Relaxed structures from a DFT study of interstitial Ru in ZrSiO4 (I41/amd)

They can include metastable forms and reference structures, such as a clean host or a free molecule. Learned potentials proposed many of the starting structures, and made any amorphous part.

A periodic cell (O64RuSi16Zr16, charge +4, net moment 2 μB), relaxed in DD-RSH-CAM with forces of up to 0.23 eV/Å left:
97
Lattice="6.6226 -6.6226 5.988 6.6226 6.6226 5.988 -6.6226 -6.6226 5.988" pbc="T T T"
Ru 1.627 0.122 1.527
O -1.185 -1.722 2.629
O 1.26 -1.4 2.681
Si -0.033 -1.6 3.752
Zr 3.445 1.686 3.808
O 3.368 -0.469 4.134
O 3.347 -2.889 4.184
O 0.068 -2.838 4.768
O -0.047 -0.389 4.81
Zr 0.025 -4.963 5.206
Si 3.318 -1.649 5.253
O -2.121 -4.893 5.545
O 4.464 -5.003 5.639
O 2.094 1.638 5.565
O 2.075 -4.988 5.664
O 4.524 1.676 5.652
O -4.617 -5.201 6.148
O 4.523 -1.651 6.322
O 2.099 -1.649 6.307
Zr 6.394 4.791 6.601
Zr 0.001 -1.664 6.74
Zr 6.61 -1.641 6.747
Si 3.271 1.649 6.686
Si 3.272 -4.976 6.75
Si -3.097 -4.897 6.765
O -0.042 -6.181 7.133
O -0.017 -3.768 7.133
O 6.431 -3.763 7.087
O 6.631 0.434 7.134
O 6.669 2.843 7.131
O 6.354 -6.223 7.203
O -3.068 -6.246 7.763
O 3.335 -6.182 7.824
O 3.305 -3.768 7.823
O 3.287 0.451 7.772
O 3.276 2.857 7.765
O -3.147 -3.778 7.872
Si 0.017 -4.975 8.208
Si 6.379 -4.868 8.209
Zr 3.295 -1.67 8.224
Si 6.643 1.629 8.207
Zr -3.064 -8.474 8.333
Zr 3.281 -8.27 8.251
O 1.248 -8.26 8.644
O 7.808 -1.705 8.633
O -1.227 -1.648 8.634
O 1.197 -1.649 8.646
O -1.123 -8.329 8.67
O 5.389 -1.68 8.665
O 7.875 -5.162 8.865
O -1.174 -5.004 9.319
O 1.215 -4.986 9.292
O 7.828 1.638 9.303
O 5.423 1.661 9.251
O 5.391 -4.875 9.419
Zr 3.379 1.651 9.579
Si 0.088 -8.293 9.748
Si 6.609 -1.682 9.726
Si -0.02 -1.647 9.701
Zr 9.883 1.59 9.746
Zr 3.264 -4.964 9.756
O 3.264 -9.532 10.145
O 3.323 -7.093 10.149
O 9.878 -2.888 10.145
O 9.894 -0.468 10.136
O 3.225 -2.844 10.191
O 3.327 -0.397 10.165
O 0.046 -9.509 10.8
O 0.03 -7.088 10.81
O -0.054 -2.889 10.765
O 6.661 -2.903 10.8
O -0.064 -0.466 10.821
O 6.601 -0.464 10.797
Zr -0.157 -11.553 11.152
Si 3.311 -8.311 11.22
Zr 0.031 -5.028 11.2
Si 9.845 -1.673 11.198
Si 3.31 -1.614 11.226
Zr 6.54 -4.961 11.366
O 2.088 -4.992 11.644
O 4.496 -4.968 11.7
O 2.11 -8.333 12.312
O 4.529 -8.31 12.284
O 4.497 -1.736 12.321
O 11.058 -1.706 12.272
O 8.683 -1.639 12.301
O 2.036 -1.469 12.307
Si 3.274 -5.006 12.738
Zr 6.65 -1.645 12.69
O 6.635 -6.167 13.179
O 6.647 -3.763 13.183
O 3.283 -6.199 13.814
O 3.252 -3.793 13.817
Zr 3.307 -8.272 14.199
Si 6.65 -4.97 14.263
O 5.395 -4.943 15.296
O 7.826 -4.981 15.389

A periodic cell (O64RuSi16Zr16, charge +3, net moment 1 μB), relaxed in DD-RSH-CAM with forces of up to 0.12 eV/Å left:
97
Lattice="6.6226 -6.6226 5.988 6.6226 6.6226 5.988 -6.6226 -6.6226 5.988" pbc="T T T"
Ru 1.647 0.118 1.493
O -1.212 -1.724 2.646
O 1.238 -1.504 2.667
Si -0.026 -1.623 3.741
Zr 3.427 1.678 3.773
O 3.348 -0.465 4.139
O 3.337 -2.883 4.182
O 0.051 -2.849 4.781
O -0.036 -0.406 4.803
Zr 0.022 -4.967 5.206
Si 3.312 -1.651 5.25
O -2.106 -4.882 5.544
O 4.465 -4.985 5.635
O 2.086 1.638 5.566
O 4.514 1.665 5.642
O 2.076 -4.984 5.664
O -4.597 -5.159 6.085
O 2.096 -1.652 6.309
O 4.517 -1.648 6.322
Zr 6.423 4.823 6.639
Si 3.276 -4.975 6.747
Zr -0.004 -1.669 6.736
Zr 6.612 -1.647 6.745
Si 3.27 1.648 6.683
Si -3.109 -4.899 6.755
O -0.031 -6.18 7.14
O -0.011 -3.768 7.14
O 6.444 -3.758 7.106
O 6.631 0.432 7.135
O 6.652 2.841 7.132
O 6.3 -6.21 7.187
O -3.005 -6.21 7.774
O 3.326 -6.18 7.822
O 3.306 -3.768 7.821
O 3.283 0.45 7.772
O 3.271 2.852 7.768
O -3.15 -3.758 7.855
Zr 3.28 -8.273 8.245
Si 0.018 -4.975 8.214
Si 6.404 -4.899 8.206
Zr 3.299 -1.669 8.226
Si 6.639 1.63 8.207
Zr -3.128 -8.422 8.323
O 1.233 -8.267 8.648
O 7.81 -1.699 8.638
O -1.223 -1.648 8.64
O -1.148 -8.333 8.67
O 1.199 -1.652 8.652
O 5.391 -1.677 8.666
O 7.891 -5.159 8.876
O -1.17 -4.985 9.326
O 1.218 -4.983 9.297
O 7.826 1.64 9.303
O 5.418 1.653 9.251
O 5.4 -4.881 9.417
Zr 3.37 1.653 9.598
Si 0.061 -8.297 9.746
Si -0.018 -1.651 9.711
Si 6.61 -1.683 9.729
Zr 9.896 1.61 9.742
Zr 3.271 -4.967 9.756
O 3.258 -9.527 10.147
O 3.317 -7.089 10.149
O 9.88 -2.886 10.142
O 9.9 -0.466 10.142
O 3.244 -2.849 10.18
O 3.331 -0.405 10.159
O 0.037 -9.509 10.807
O 0.018 -7.088 10.807
O -0.043 -2.883 10.779
O 6.66 -2.904 10.803
O -0.053 -0.465 10.822
O 6.6 -0.466 10.8
Zr -0.132 -11.568 11.188
Si 3.307 -8.305 11.22
Zr 0.021 -5.014 11.207
Si 9.857 -1.674 11.204
Si 3.321 -1.623 11.22
Zr 6.548 -4.969 11.351
O 2.091 -4.983 11.646
O 4.5 -4.971 11.699
O 2.108 -8.321 12.311
O 4.526 -8.3 12.283
O 4.506 -1.725 12.315
O 11.066 -1.709 12.279
O 8.684 -1.644 12.302
O 2.057 -1.504 12.294
Si 3.278 -4.993 12.742
Zr 6.637 -1.65 12.705
O 6.635 -6.173 13.178
O 6.646 -3.771 13.181
O 3.287 -6.191 13.815
O 3.265 -3.781 13.818
Zr 3.305 -8.271 14.204
Si 6.647 -4.975 14.266
O 5.403 -4.958 15.307
O 7.831 -4.985 15.383

A periodic cell (O64RuSi16Zr16, charge +2), relaxed in DD-RSH-CAM with forces of up to 0.17 eV/Å left:
97
Lattice="6.6226 -6.6226 5.988 6.6226 6.6226 5.988 -6.6226 -6.6226 5.988" pbc="T T T"
Ru 1.647 0.107 1.493
O -1.217 -1.724 2.661
O 1.227 -1.562 2.686
Si -0.025 -1.64 3.75
Zr 3.388 1.67 3.763
O 3.34 -0.459 4.142
O 3.328 -2.882 4.176
O 0.036 -2.859 4.801
O -0.04 -0.421 4.81
Zr 0.023 -4.972 5.211
Si 3.31 -1.654 5.241
O 4.475 -4.976 5.635
O -2.092 -4.88 5.558
O 2.085 1.637 5.591
O 4.509 1.658 5.646
O 2.082 -4.985 5.661
O -4.573 -5.096 5.97
O 2.095 -1.651 6.305
O 4.514 -1.65 6.316
Si 3.285 -4.976 6.741
Si -3.146 -4.898 6.739
Zr -0.006 -1.67 6.741
Zr 6.611 -1.651 6.739
Si 3.278 1.648 6.698
Zr 6.475 4.853 6.665
O -0.025 -6.181 7.143
O -0.009 -3.768 7.147
O 6.477 -3.756 7.112
O 6.625 0.43 7.138
O 6.642 2.838 7.136
O 6.282 -6.196 7.197
O -2.987 -6.196 7.766
O 3.319 -6.181 7.819
O -3.182 -3.756 7.849
O 3.303 -3.768 7.814
O 3.285 0.444 7.781
O 3.273 2.851 7.783
Zr 3.288 -8.28 8.235
Si 0.01 -4.976 8.22
Si 6.44 -4.897 8.222
Zr 3.302 -1.671 8.221
Si 6.631 1.63 8.213
Zr -3.182 -8.392 8.297
O 1.226 -8.271 8.649
O -1.22 -1.651 8.644
O 7.814 -1.687 8.639
O -1.164 -8.328 8.66
O 1.2 -1.651 8.655
O 5.396 -1.677 8.662
O 7.868 -5.096 8.991
O -1.18 -4.976 9.327
O 1.212 -4.985 9.301
O 5.412 1.647 9.262
O 7.825 1.638 9.303
O 5.386 -4.88 9.402
Zr 3.351 1.648 9.634
Si 0.04 -8.296 9.737
Zr 3.274 -4.97 9.748
Si -0.016 -1.654 9.718
Si 6.613 -1.679 9.726
Zr 9.909 1.621 9.74
O 3.315 -7.089 10.148
O 9.888 -2.884 10.147
O 9.909 -0.464 10.146
O 3.259 -9.521 10.151
O 3.257 -2.859 10.161
O 3.334 -0.421 10.153
O 0.029 -9.506 10.804
O 0.009 -7.087 10.804
O -0.032 -2.881 10.785
O 6.658 -2.899 10.798
O -0.044 -0.46 10.818
O 6.601 -0.467 10.801
Zr -0.095 -11.577 11.2
Si 3.304 -8.301 11.223
Zr 0.007 -4.999 11.212
Si 9.877 -1.674 11.212
Si 3.32 -1.64 11.213
Zr 6.567 -4.973 11.311
O 2.093 -4.985 11.645
O 4.505 -4.976 11.687
O 2.104 -8.309 12.31
O 4.521 -8.299 12.289
O 4.512 -1.724 12.302
O 11.082 -1.705 12.288
O 2.068 -1.562 12.276
O 8.691 -1.648 12.301
Si 3.287 -4.993 12.736
Zr 6.631 -1.657 12.71
O 6.632 -6.177 13.167
O 6.644 -3.773 13.167
O 3.292 -6.192 13.811
O 3.276 -3.786 13.814
Zr 3.304 -8.274 14.215
Si 6.64 -4.975 14.252
O 5.408 -4.964 15.304
O 7.832 -4.985 15.36

A periodic cell (O64RuSi16Zr16, charge +1, net moment 1 μB), relaxed in DD-RSH-CAM with forces of up to 0.16 eV/Å left:
97
Lattice="6.6226 -6.6226 5.988 6.6226 6.6226 5.988 -6.6226 -6.6226 5.988" pbc="T T T"
O -1.226 -1.724 2.667
O 1.205 -1.566 2.659
Si -0.024 -1.644 3.742
Zr 3.346 1.662 3.776
O 3.316 -0.455 4.139
O 3.306 -2.873 4.158
O 0.038 -2.861 4.798
O -0.042 -0.433 4.808
Zr 0.024 -4.966 5.212
Si 3.302 -1.654 5.231
O 4.479 -4.957 5.623
O -2.074 -4.876 5.583
O 2.103 1.636 5.64
O 2.087 -4.988 5.651
O 4.514 1.647 5.655
O -4.53 -5.044 5.855
O 2.094 -1.651 6.305
O 4.512 -1.658 6.303
Si 3.291 -4.981 6.731
Si -3.159 -4.897 6.741
Zr -0.007 -1.656 6.733
Zr 6.613 -1.654 6.73
Si 3.299 1.639 6.728
Zr 6.534 4.88 6.683
O -0.019 -6.178 7.147
O 6.545 -3.751 7.133
O 6.626 0.427 7.142
O 6.623 2.834 7.137
O 6.262 -6.164 7.186
O -0.012 -3.761 7.152
Ru -4.99 -6.457 7.415
O -2.99 -6.179 7.767
O 3.306 -6.189 7.805
O -3.234 -3.751 7.85
O 3.296 -3.769 7.793
O 3.307 0.435 7.81
O 3.293 2.843 7.807
Zr -3.233 -8.368 8.246
Zr 3.292 -8.292 8.236
Si -0.003 -4.971 8.225
Zr 3.304 -1.677 8.219
Si 6.621 1.63 8.216
Si 6.491 -4.899 8.253
O 5.405 -1.661 8.648
O 7.82 -1.673 8.65
O -1.218 -1.645 8.643
O -1.187 -8.322 8.655
O 1.216 -8.279 8.65
O 1.203 -1.667 8.655
O -1.194 -4.966 9.329
O 1.204 -4.981 9.301
O 7.769 -4.934 9.284
O 5.409 1.638 9.275
O 7.828 1.644 9.293
O 5.351 -4.899 9.368
Si 0.019 -8.299 9.731
Zr 3.281 -4.984 9.738
Si -0.013 -1.659 9.719
Si 6.612 -1.659 9.727
Zr 3.329 1.632 9.685
Zr 9.92 1.632 9.724
O 3.308 -7.097 10.146
O 3.321 -2.883 10.112
O 3.26 -9.525 10.159
O 9.908 -2.88 10.155
O 3.309 -0.453 10.174
O 9.917 -0.46 10.152
O 0.012 -9.508 10.802
O 0.002 -7.086 10.798
O -0.048 -2.884 10.783
O 6.619 -2.861 10.814
O -0.025 -0.463 10.815
O 6.611 -0.444 10.796
Zr -0.075 -11.587 11.211
Si 3.3 -8.305 11.224
Zr 0.004 -4.993 11.21
Si 3.319 -1.7 11.208
Si 9.895 -1.671 11.222
Zr 6.602 -4.96 11.254
O 2.096 -4.984 11.647
O 4.512 -4.981 11.669
O 2.099 -8.299 12.311
O 4.517 -8.308 12.289
O 2.092 -1.798 12.26
O 4.521 -1.713 12.294
O 8.696 -1.656 12.299
O 11.096 -1.698 12.299
Si 3.302 -4.995 12.726
Zr 6.622 -1.661 12.716
O 6.636 -6.182 13.156
O 6.643 -3.77 13.158
O 3.296 -6.2 13.801
O 3.309 -3.797 13.818
Zr 3.305 -8.274 14.221
Si 6.639 -4.978 14.235
O 5.416 -4.974 15.301
O 7.832 -4.987 15.34

A periodic cell (O64RuSi16Zr16), relaxed in DD-RSH-CAM with forces of up to 0.19 eV/Å left:
97
Lattice="6.6226 -6.6226 5.988 6.6226 6.6226 5.988 -6.6226 -6.6226 5.988" pbc="T T T"
O 1.182 -1.521 2.631
O -1.245 -1.705 2.673
Si -0.035 -1.617 3.73
Zr 3.306 1.677 3.801
O 3.275 -2.862 4.141
O 3.294 -0.447 4.146
O 0.04 -2.848 4.777
O -0.009 -0.426 4.818
Zr 0.018 -4.956 5.217
Si 3.298 -1.654 5.225
O -2.088 -4.898 5.607
O 4.449 -4.92 5.595
O 2.072 -4.981 5.656
O 2.123 1.616 5.713
O 4.527 1.639 5.663
O -4.537 -5.036 5.822
O 2.101 -1.656 6.31
O 4.51 -1.667 6.296
Zr 6.523 4.9 6.637
Si 3.289 -4.981 6.722
Zr -0.005 -1.651 6.714
Zr 6.614 -1.698 6.745
Si -3.196 -4.895 6.751
Si 3.337 1.629 6.759
O 6.147 -6.201 7.038
O -0.005 -3.761 7.143
O 6.615 2.823 7.131
O -0.021 -6.174 7.152
O 6.584 -3.77 7.162
O 6.631 0.412 7.15
Ru -5.121 -6.441 7.33
O -3.095 -6.17 7.788
O 3.297 -6.195 7.789
O 3.317 -3.779 7.795
O -3.247 -3.736 7.844
O 3.344 0.423 7.837
O 3.316 2.837 7.833
Zr -3.264 -8.357 8.232
Zr 3.294 -8.295 8.232
Si 0.008 -4.967 8.23
Zr 3.313 -1.691 8.223
Si 6.62 1.627 8.211
Si 6.736 -4.968 8.281
O -1.22 -1.669 8.61
O 1.211 -1.696 8.635
O 5.405 -1.65 8.648
O -1.204 -8.312 8.666
O 1.206 -8.291 8.658
O 7.822 -1.675 8.678
O -1.192 -4.971 9.32
O 1.228 -4.982 9.292
O 5.461 -5.011 9.325
O 5.414 1.641 9.288
O 7.829 1.656 9.288
O 7.813 -4.631 9.533
Si 0.007 -8.308 9.739
Zr 3.361 -4.999 9.704
Si -0.016 -1.691 9.683
Si 6.6 -1.643 9.74
Zr 3.322 1.62 9.708
Zr 9.919 1.642 9.716
O 3.305 -7.102 10.138
O 3.368 -2.901 10.104
O 9.911 -0.449 10.149
O 3.255 -9.53 10.166
O 9.938 -2.861 10.156
O 3.288 -0.475 10.185
O -0.038 -0.484 10.744
O -0.004 -9.514 10.812
O 0.003 -7.097 10.806
O -0.047 -2.903 10.755
O 6.611 -0.41 10.789
O 6.532 -2.801 10.87
Si 3.296 -8.305 11.222
Zr 0.021 -5.003 11.207
Zr 6.628 -4.921 11.249
Si 3.322 -1.729 11.213
Si 9.883 -1.659 11.222
Zr -0.096 -11.622 11.251
O 2.11 -4.991 11.631
O 4.518 -4.979 11.643
O 2.1 -8.298 12.314
O 4.518 -8.3 12.275
O 2.116 -1.893 12.266
O 4.511 -1.671 12.314
O 8.678 -1.661 12.293
O 11.069 -1.705 12.303
Si 3.311 -4.994 12.71
Zr 6.606 -1.645 12.73
O 6.638 -6.191 13.17
O 6.639 -3.766 13.175
O 3.307 -6.198 13.789
O 3.333 -3.803 13.811
Zr 3.299 -8.274 14.221
Si 6.642 -4.984 14.243
O 5.413 -4.98 15.3
O 7.846 -4.997 15.331

A periodic cell (O64RuSi16Zr16, charge -1, net moment 1 μB), relaxed in DD-RSH-CAM with forces of up to 0.25 eV/Å left:
97
Lattice="6.6226 -6.6226 5.988 6.6226 6.6226 5.988 -6.6226 -6.6226 5.988" pbc="T T T"
O -1.21 -1.662 2.644
O 1.186 -1.841 2.69
Si -0.025 -1.708 3.744
Zr 3.346 1.587 3.672
O 3.334 -2.914 4.21
O 3.331 -0.496 4.235
O -0.059 -2.893 4.841
O -0.004 -0.471 4.786
Zr -0.074 -4.986 5.252
Si 3.308 -1.705 5.282
O -4.523 -4.56 5.403
O -2.176 -4.997 5.628
O 4.492 -4.974 5.642
O 2.067 -4.988 5.662
O 2.066 1.616 5.659
O 4.505 1.625 5.651
O 2.084 -1.702 6.333
O 4.516 -1.688 6.353
Si -3.47 -4.964 6.668
Si 3.288 -4.975 6.724
Zr -0.019 -1.672 6.732
Zr 6.618 -1.656 6.73
Si 3.284 1.627 6.712
Zr 6.597 4.898 6.723
O 6.578 -3.727 7.14
O 6.575 2.823 7.14
O -0.003 -6.187 7.172
O 6.439 -6.148 7.171
O -0.035 -3.772 7.16
O 6.61 0.423 7.161
Ru -4.757 -6.466 7.61
O 3.302 -6.184 7.798
O -3.279 -3.751 7.782
O 3.288 -3.766 7.801
O 3.295 0.424 7.793
O 3.296 2.848 7.78
O -2.8 -6.21 7.962
Zr 3.322 -8.274 8.21
Si -0.009 -4.972 8.24
Si 6.54 -4.894 8.241
Si 6.606 1.631 8.235
Zr -3.226 -8.332 8.311
Zr 3.299 -1.658 8.25
O -1.143 -8.337 8.646
O 7.818 -1.665 8.648
O 1.246 -8.285 8.66
O -1.214 -1.652 8.657
O 1.192 -1.672 8.654
O 5.404 -1.652 8.668
O 1.217 -4.973 9.296
O 5.35 -4.919 9.318
O 7.736 -4.875 9.349
O 5.399 1.645 9.304
O 7.812 1.638 9.304
O -1.156 -4.906 9.373
Si 0.039 -8.288 9.729
Zr 3.283 -4.962 9.735
Si -0.008 -1.655 9.733
Si 6.615 -1.659 9.732
Zr 9.905 1.617 9.737
Zr 3.283 1.698 9.706
O 3.402 -9.418 10.068
O 3.32 -2.863 10.136
O 9.927 -2.896 10.131
O 9.917 -0.476 10.149
O 3.305 -7.036 10.158
O 3.266 -0.448 10.16
O -0.027 -9.487 10.798
O 0.009 -7.074 10.796
O -0.023 -2.867 10.805
O 6.608 -2.859 10.814
O 6.613 -0.45 10.807
O 0.012 -0.448 10.813
Zr 0.009 -11.574 11.178
Si 3.319 -8.268 11.205
Zr -0.019 -4.973 11.226
Zr 6.604 -4.971 11.225
Si 3.305 -1.664 11.229
Si 9.915 -1.696 11.208
O 2.08 -4.963 11.664
O 4.497 -4.978 11.656
O 2.097 -8.292 12.268
O 4.516 -8.276 12.292
O 2.07 -1.783 12.264
O 4.52 -1.689 12.293
O 8.707 -1.679 12.285
O 11.123 -1.686 12.284
Si 3.295 -4.997 12.735
Zr 6.613 -1.667 12.716
O 6.569 -6.201 13.118
O 6.592 -3.777 13.127
O 3.285 -6.221 13.791
O 3.321 -3.816 13.833
Zr 3.305 -8.331 14.21
Si 6.58 -4.994 14.19
O 7.797 -5.01 15.229
O 5.399 -4.989 15.297

A periodic cell (O64RuSi16Zr16, charge -2), relaxed in DD-RSH-CAM:
97
Lattice="6.6226 -6.6226 5.988 6.6226 6.6226 5.988 -6.6226 -6.6226 5.988" pbc="T T T"
Ru 1.644 0.161 1.492
O -1.206 -1.655 2.64
O 1.203 -1.825 2.682
Si -0.015 -1.679 3.733
Zr 3.234 1.607 3.668
O 3.327 -2.9 4.186
O 3.284 -0.491 4.195
O -0.055 -2.874 4.829
O 0.038 -0.46 4.793
Zr -0.076 -4.974 5.257
Si 3.305 -1.693 5.26
O -2.2 -5.023 5.649
O 4.479 -4.953 5.618
O 4.515 1.609 5.649
O 2.064 -4.975 5.673
O 2.083 1.573 5.718
O 2.094 -1.705 6.326
O 4.513 -1.674 6.331
Si 3.302 -4.973 6.717
Si -3.543 -4.948 6.659
Zr -0.013 -1.663 6.716
Zr 6.619 -1.705 6.739
Si 3.321 1.611 6.729
Zr 6.561 4.906 6.678
O 6.291 -6.215 7.055
O 6.572 2.807 7.13
O -0.012 -6.187 7.17
O -0.035 -3.774 7.154
O 6.607 -3.752 7.178
O 6.626 0.401 7.171
O 3.306 -6.186 7.791
O -3.314 -3.753 7.785
O 3.33 -3.773 7.807
O 3.343 0.409 7.812
O 3.32 2.843 7.786
O -3.002 -6.214 7.906
Zr 3.324 -8.276 8.209
Si -0.008 -4.973 8.244
Zr 3.308 -1.662 8.245
Si 6.622 1.623 8.23
Zr -3.267 -8.339 8.283
Si 6.837 -4.948 8.303
O -1.219 -1.674 8.63
O 1.201 -1.706 8.635
O -1.175 -8.32 8.664
O 1.232 -8.308 8.672
O 7.815 -1.672 8.681
O 5.399 -1.648 8.667
O -1.184 -4.954 9.343
O 1.231 -4.975 9.288
O 5.495 -5.022 9.313
O 5.418 1.647 9.312
O 7.829 1.655 9.301
O 7.776 -4.449 9.596
Si 0.021 -8.315 9.744
Zr 3.371 -4.974 9.704
Si -0.011 -1.694 9.7
Zr 9.937 1.622 9.737
Zr 3.301 1.705 9.705
Si 6.596 -1.642 9.75
O 3.439 -9.398 10.051
O 3.35 -2.874 10.133
O 9.958 -2.884 10.131
O 9.907 -0.472 10.146
O 3.301 -7.031 10.152
O 3.255 -0.46 10.169
O -0.04 -9.507 10.819
O 0.01 -7.095 10.803
O -0.033 -2.901 10.774
O 0.011 -0.492 10.765
O 6.616 -0.409 10.797
O 6.479 -2.776 10.899
Si 3.321 -8.264 11.199
Zr -0.018 -5.001 11.212
Zr 6.617 -4.918 11.245
Si 3.31 -1.679 11.228
Si 9.896 -1.691 11.205
Zr 0.063 -11.64 11.296
O 2.143 -11.07 11.353
O 2.089 -4.967 11.649
O 4.5 -4.976 11.638
O 2.102 -8.294 12.269
O 4.518 -8.27 12.283
O 2.093 -1.826 12.28
O 4.501 -1.655 12.321
O 8.685 -1.684 12.278
O 11.092 -1.697 12.286
Si 3.296 -5 12.719
Zr 6.594 -1.653 12.741
O 6.575 -6.214 13.138
O 6.598 -3.78 13.164
O 3.291 -6.222 13.779
O 3.346 -3.816 13.819
Zr 3.298 -8.328 14.21
Si 6.597 -5.012 14.221
O 7.835 -5.05 15.232
O 5.402 -5.014 15.3

A periodic cell (O64RuSi16Zr16, charge -3, net moment 1 μB), relaxed in DD-RSH-CAM:
97
Lattice="6.6226 -6.6226 5.988 6.6226 6.6226 5.988 -6.6226 -6.6226 5.988" pbc="T T T"
Ru 1.645 0.183 1.492
O 1.175 -1.905 2.72
O -1.229 -1.648 2.667
Zr 3.228 1.602 3.648
Si -0.027 -1.697 3.746
O 3.324 -2.905 4.202
O 3.278 -0.474 4.207
O 0.034 -0.469 4.801
O -0.087 -2.881 4.856
Zr -0.076 -4.975 5.261
Si 3.301 -1.686 5.253
O -2.198 -5.021 5.647
O 4.475 -4.951 5.613
O 2.058 -4.975 5.679
O 2.079 1.581 5.726
O 4.52 1.612 5.66
O 2.091 -1.702 6.326
O 4.508 -1.667 6.33
Si 3.302 -4.972 6.713
Si -3.535 -4.947 6.667
Zr -0.015 -1.663 6.723
Zr 6.618 -1.701 6.733
Si 3.321 1.614 6.729
Zr 6.581 4.906 6.711
O 6.286 -6.171 7.056
O 6.595 2.776 7.127
O -0.007 -6.179 7.168
O -0.036 -3.77 7.165
O 6.598 -3.729 7.191
O 6.631 0.382 7.183
O 3.302 -6.179 7.794
O 3.331 -3.77 7.797
O -3.305 -3.729 7.771
O 3.342 0.412 7.81
O 3.319 2.843 7.789
O -2.995 -6.168 7.906
Zr 3.33 -8.275 8.202
Si -0.007 -4.972 8.248
Zr 3.31 -1.662 8.239
Si 6.629 1.611 8.233
Zr -3.286 -8.34 8.251
Si 6.83 -4.947 8.294
O -1.214 -1.667 8.631
O 1.204 -1.702 8.636
O -1.15 -8.292 8.652
O 1.249 -8.305 8.68
O 7.816 -1.673 8.685
O 5.4 -1.642 8.667
O -1.179 -4.951 9.349
O 1.236 -4.975 9.282
O 5.492 -5.02 9.315
O 5.418 1.645 9.309
O 7.824 1.633 9.319
O 7.77 -4.459 9.593
Si 0.027 -8.305 9.741
Zr 3.37 -4.976 9.701
Si -0.006 -1.687 9.707
Zr 9.937 1.637 9.73
Zr 3.301 1.7 9.706
Si 6.596 -1.643 9.751
O 3.436 -9.404 10.057
O 3.382 -2.881 10.105
O 9.957 -2.877 10.134
O 9.9 -0.463 10.146
O 3.304 -7.033 10.154
O 3.26 -0.468 10.16
O -0.039 -9.5 10.816
O 0.017 -7.086 10.803
O -0.03 -2.905 10.76
O 0.016 -0.475 10.754
O 6.613 -0.41 10.796
O 6.482 -2.782 10.893
Si 3.321 -8.266 11.199
Zr -0.019 -4.986 11.22
Zr 6.618 -4.923 11.243
Si 3.321 -1.697 11.215
Si 9.891 -1.682 11.208
Zr 0.07 -11.644 11.316
O 2.148 -11.079 11.356
O 2.094 -4.99 11.63
O 4.5 -4.978 11.641
O 2.118 -1.906 12.241
O 2.101 -8.296 12.264
O 4.517 -8.264 12.283
O 8.669 -1.682 12.27
O 11.069 -1.669 12.297
O 4.523 -1.648 12.294
Si 3.288 -5.013 12.715
Zr 6.587 -1.652 12.748
O 6.576 -6.21 13.139
O 6.598 -3.78 13.16
O 3.286 -6.241 13.766
O 3.322 -3.848 13.822
Zr 3.3 -8.324 14.217
Si 6.597 -5.008 14.221
O 7.839 -5.042 15.224
O 5.397 -5.011 15.289

A periodic cell (O64RuSi16Zr16, charge -4), relaxed in DD-RSH-CAM with forces of up to 0.11 eV/Å left:
97
Lattice="6.6226 -6.6226 5.988 6.6226 6.6226 5.988 -6.6226 -6.6226 5.988" pbc="T T T"
O 0.432 0.385 1.055
O -1.2 -1.791 2.703
O 1.224 -1.683 2.66
Si 0.022 -1.678 3.743
Zr 3.368 1.632 3.699
O 3.2 -2.784 4.084
O 3.334 -0.415 4.16
O 0.047 -2.878 4.835
O -0.008 -0.47 4.813
Si 3.315 -1.643 5.216
Zr 0.059 -4.995 5.257
O 4.411 -4.543 5.429
O 2.151 -5.053 5.567
O -4.465 -4.925 5.622
O 2.147 1.647 5.649
O 4.541 1.65 5.615
O -2.061 -4.939 5.663
O 4.539 -1.654 6.271
O 2.119 -1.631 6.296
Si -3.287 -4.972 6.711
Zr 0.043 -1.716 6.731
Zr 6.638 -1.716 6.742
Si 3.352 1.637 6.724
Zr 6.702 4.905 6.685
Si 3.378 -5.091 6.758
O -0.111 -6.236 7.099
O 0.22 -3.838 7.15
O 6.641 2.806 7.145
O 6.641 -3.764 7.215
O 6.594 0.371 7.196
Ru 5.023 -6.542 7.517
O 3.348 -3.7 7.741
O -3.278 -6.194 7.782
O -3.272 -3.786 7.825
O 3.371 0.406 7.773
O 3.341 2.83 7.807
O 2.108 -5.792 7.925
Zr -3.314 -8.292 8.217
Si 0.425 -5.1 8.225
Zr 3.348 -1.716 8.226
Si 6.619 1.61 8.227
Zr 3.221 -8.245 8.257
Si 6.417 -4.984 8.334
O -1.179 -1.741 8.62
O -1.261 -8.335 8.7
O 1.128 -8.322 8.654
O 1.236 -1.684 8.653
O 5.454 -1.69 8.67
O 7.874 -1.674 8.672
O -1.011 -5.097 9.258
O 7.785 -5.036 9.326
O 7.834 1.639 9.283
O 5.42 1.655 9.306
Zr 3.377 -5.019 9.581
O 1.244 -4.62 9.593
O 5.494 -4.445 9.614
Si 0.015 -1.695 9.709
Si 6.667 -1.667 9.741
Zr 3.304 1.658 9.729
Zr 9.952 1.694 9.743
Si -0.043 -8.335 9.76
O 3.353 -2.864 10.123
O 9.939 -2.884 10.148
O 3.297 -9.497 10.167
O 3.248 -7.086 10.175
O 3.354 -0.451 10.159
O 10.013 -0.482 10.156
O -0.005 -0.471 10.743
O 0.01 -9.524 10.841
O 0.038 -7.119 10.818
O -0.034 -2.848 10.831
O 6.624 -0.425 10.76
O 6.789 -2.783 10.902
Si 3.312 -8.298 11.236
Zr 0.046 -4.98 11.205
Zr 6.649 -4.933 11.248
Si 3.369 -1.684 11.199
Si 9.965 -1.676 11.238
Zr -0.159 -11.675 11.399
O 4.561 -5.062 11.73
O 2.085 -5.052 11.775
O 2.128 -8.312 12.336
O 4.54 -8.312 12.291
O 11.181 -1.803 12.282
O 2.173 -1.722 12.28
O 4.566 -1.693 12.284
O 8.75 -1.629 12.307
Si 3.335 -5.026 12.748
Zr 6.64 -1.642 12.727
O 6.675 -6.244 13.159
O 6.646 -3.799 13.161
O 3.342 -6.232 13.831
O 3.345 -3.784 13.801
Zr 3.335 -8.289 14.237
Si 6.665 -5.026 14.231
O 7.905 -5.009 15.239
O 5.437 -5.04 15.259
